Simulation summary

Formula; Space group; Case; Theory; Computed direct band gap [eV]; measured
BaPbZr2O6; Amm2; -; HSEsol; 4.608; -
SnMgN2; P3m1; -; HSEsol; 0.538; SnMgN2 (alloy, Fm-3m): band gap 2.3 eV
Ge5SiN8; Pm; -1% biaxial strain in the (100) plane; PBE+D3(BJ); 2.734; -
3C-GaP; -; -; GW (G₀W₀@PBE); 2.659; smallest direct gap 2.76 eV (E0 transition)